First-principles data

AgCu2Au [P3m1, No. 156], biaxial ε∥ = +2.4%, (10-10) plane; revPBE; V/N 16 Å³ per atom
SnSiO4 [Cmmm, No. 65], with the lattice vectors of GeSiO4; GGA-PBEsol (remark: without LO-TO splitting); highest Γ-point phonon frequency 1020 cm⁻¹
cubic ZrN, under uniaxial strain of +0.75% in the [001] direction; PET-OMAD-S (machine-learned potential); lowest zone-center optical phonon frequency (negative if imaginary) 480.6 cm⁻¹
MgSnZn2O4 [P3m1, No. 156]; SevenNet-l3i5 (machine-learned potential); lowest zone-center optical phonon frequency (negative if imaginary) 39.97 cm⁻¹
SiO2 [Fddd], +0.5% biaxial strain in the (001) plane; GGA-PBEsol; me* 0.52 m0; vs experimental value: SiO2 (amorphous): electron mass = 0.5 m_e (film, tunnelling effective mass, thermally grown thin oxide, Fowler-Nordheim tunnelling)
MnAl [Pm-3m, No. 221]; GGA-PBEsol; V/N 12 Å³ per atom
Y4P3F3 [P2/m]; SevenNet-0 (machine-learned potential); lowest zone-center optical phonon frequency (negative if imaginary) -50.51 cm⁻¹
TiO2 [P42/nmc, No. 137], 4 GPa; PET-MAD-S 1.6 (machine-learned potential); V/N 10 Å³ per atom; vs experimental value: TiO2 (P42/mnm) at ambient pressure: volume = 10.39 Å³/atom (300 K, diffraction)
InAl5P6 [Cm, No. 8]; HSE06@PBE; calculated band-gap energy 2.5 eV
Zr3P2S3 [P-62m, No. 189], under uniaxial strain of -1% in the [0001] direction; GGA-PBEsol; average transverse strain 0.124 %
WMoSe4 [Pmmn, No. 59], biaxial ε∥ = +1%, (010) plane; PBE+D3(BJ); largest Mo–ligand distance in the first coordination shell 2.541 Å; lattice strain perpendicular to the (010) planes -0.387 %
BiSb3S6, sheet, +0.8% biaxial strain in its plane; HSE; calculated smallest direct gap 1.495 eV
Sc2InAlO6 [R3]; MACE-MPA-0 (machine-learned potential); polycrystalline shear modulus in the Voigt-Reuss-Hill approximation 83.51 GPa; isotropic Young's modulus in the Voigt–Reuss–Hill (VRH) scheme 215.8 GPa; second-order elastic constant C11 310.4 GPa; second-order elastic constant C12 144.1 GPa; second-order elastic constant C13 102.5 GPa; second-order elastic constant C33 256.6 GPa
InBP2 [P3m1]; MACE-MPA-0 (machine-learned potential); lowest zone-center optical phonon frequency (negative if imaginary) 87.03 cm⁻¹
CaCdGe [P-62m, No. 189]; LDA (remark: doubtful: it includes the strain energy of another functional's geometry); E_f -0.5 eV per atom
MgCd7Se3Te5 [Cm, No. 8], under uniaxial strain of +1% in the [010] direction; GGA-PBE; largest Mg–ligand distance in the first coordination shell 2.856 Å; average transverse strain -0.335 %